Computed values

[r²SCAN] In3Al3P5As [P3m1, no. 156]: unit-cell parameter a = 4.032 Å, lattice constant c = 19.99 Å, mass per unit volume = 3.867 g/cm³, mean NN distance = 2.445 Å
[r²SCAN] HfNbCr4 [F-43m], +3% biaxial strain in the (110) plane: lowest Γ-point phonon frequency excluding acoustic modes (imaginary reported as negative) = 163.3 cm⁻¹
[optB88-vdW] Sc2MoN4 [Fddd, no. 70]: effective mass of electrons = 0.39 m0
[PBEsol on HSE06 bands + SOC] 2H-tungsten(IV) selenide [P6_3/mmc, no. 194]: c-axis electron mobility μn (300 K) = 210.5 cm² V⁻¹ s⁻¹, p-type carrier mobility at 300 K (orientational average) = 447.9 cm² V⁻¹ s⁻¹, hole drift mobility μp (⊥ c, T = 300 K) = 508.8 cm² V⁻¹ s⁻¹, hole mobility along the c axis at 300 K = 325.9 cm² V⁻¹ s⁻¹, μp (∥ stress, 300 K) = 508.8 cm² V⁻¹ s⁻¹, mean transverse hole mobility μh (⊥ loading axis, T = 300 K) = 417.4 cm² V⁻¹ s⁻¹ [experiment: electron mobility 100 cm²/(V s), hole mobility 80 cm²/(V s) (1e+16 carriers per cm³, 295 K, Hall mobility, Hall coefficient and conductivity), hole mobility 178 cm²/(V s) (4.3e+16 carriers per cm³, in the basal plane, 295 K, Hall mobility, van der Pauw Hall effect)]
[CAM-B3LYP] InGa3AlAs2Sb3 [Cm, no. 8], P = 4.5 GPa: computed smallest direct gap = 3.941 eV
[HSE06] Lu2C3N6 [R-3c, no. 167], +1.6% [1-100] uniaxial strain: computed smallest direct gap = 5.500 eV
[AM05] LiCdBiF6 [P3, no. 143]: effective mass of electrons = 1.06 m0
[DSH] ZnSnCl6 [R-3, no. 148]: computed smallest direct gap = 4.232 eV
[vdW-DF-cx] Sr2Ir3Au [R-3m]: DOS within ~0.2 eV of EF = 0.951 states/eV per atom
[r²SCAN] Rh7Ga [Fm-3m], +2.4% uniaxial strain along [001], other dimensions held (remark: without LO-TO splitting): highest Γ-point phonon frequency = 249 cm⁻¹
[r2SCAN+SOC] Cr3MnAl2 [P4mm, no. 99]: DOS within ~0.2 eV of EF = 0.625 states/eV per atom
[GGA-PBEsol] BaLuTe2 [R-3m, no. 166] (remark: without LO-TO splitting): highest Γ-point phonon frequency = 140 cm⁻¹